According to HSE06, hexagonal diamond Si (P6_3/mmc) ((0001) biaxial strain, ε∥ = +3.6%, ε⊥ = 0) has a theoretical energy gap of 1.0 eV. In the lab, unstrained Si (4H, P63/mmc) shows an optical gap of 1.2 eV (single crystal).
At the PBEsol level, Al3P2As (Imm2) (-0.75% uniaxial strain along [001]) shows a longest center-to-vertex distance in the P coordination polyhedron of 2.377 angstrom and a ⟨ε⊥⟩ of 0.257 %.
At the LDA level, Hf3Si3N8 (P-6) shows a theoretical energy gap of 2.4 eV.
At the PBEsol level, CNb (F-43m) (uniaxially strained by +0.75% along [111]) shows a mean density of states in a window of roughly ±0.2 eV centred on EF of 0.490 states/eV per atom, a Fermi velocity averaged over the Fermi surface of 5.435 10⁵ m/s, an E(ε) − E(0) of 0.452 meV/atom and an axial stress under uniaxial loading (tensile positive) of 1.512 GPa.
At the HSE06@PBE level, monoclinic O2Zr (P2_1/c) (uniaxially strained by +2% along [001]) shows a theoretical energy gap of 5.6 eV. Experiment gives unstrained O2Zr (P21/c) a band gap of 5.5 eV.
At the PBE level, HfO4Si (I-4m2) shows a directionally averaged hole effective mass (harmonic mean) of 4.885 mₑ.
At the LDA level, AuGa3La (I-4m2) shows an E_f of -0.7 eV/atom.
According to PBE, B4Ru (Pnnm) has a cell volume per atom of 8 Å3/atom.
According to r2SCAN, MoS4V (P-6m2) (biaxial ε∥ = +0.5%, (0001) plane) has a magnetic moment of 0.2 μB/atom.
According to PBE, MgMnS2 (C2/m) has a cell volume per atom of 18 Å3/atom.
According to GFN1-xTB (tight binding), NbS2Se2W (Pm) has a mean density of states in a window of roughly ±0.4 eV centred on EF of 0.524 states/eV per atom.
According to HSE06, CS2Sn2 (I4/mmm) has a theoretical energy gap of 0.0 eV.
According to PET-OMat-S (machine-learned potential), Ce2HfO6 (Immm) (uniaxially strained by +3% along [100]) has an E(ε) − E(0) of 5.550 meV/atom and an axial stress under uniaxial loading (tensile positive) of 4.671 GPa.
At the r2SCAN level, ordered Hf0.5Zr0.5O2 (P-4m2) shows a min. optical phonon freq. at Γ (imag. as negative) of 77.33 cm-1.
According to PBE, MoReS2Se2 (P3m1) (remark: doubtful: it includes the strain energy of another functional's geometry) has an E_f of -0.5 eV/atom.
At the r2SCAN level, In2O3 (P3_121) shows a lattice constant a of 5.365 angstrom, a unit-cell edge length c of 7.389 angstrom, a crystallographic density Dx of 7.508 g/cc, a nearest-neighbor distance averaged over all atoms of 2.137 angstrom, a d_min(O–first shell) of 2.123 angstrom and a longest center-to-vertex distance in the O coordination polyhedron of 2.248 angstrom. In experiments on In2O3 (phase not stated), the density is 7.179 g/cm³ (cubic).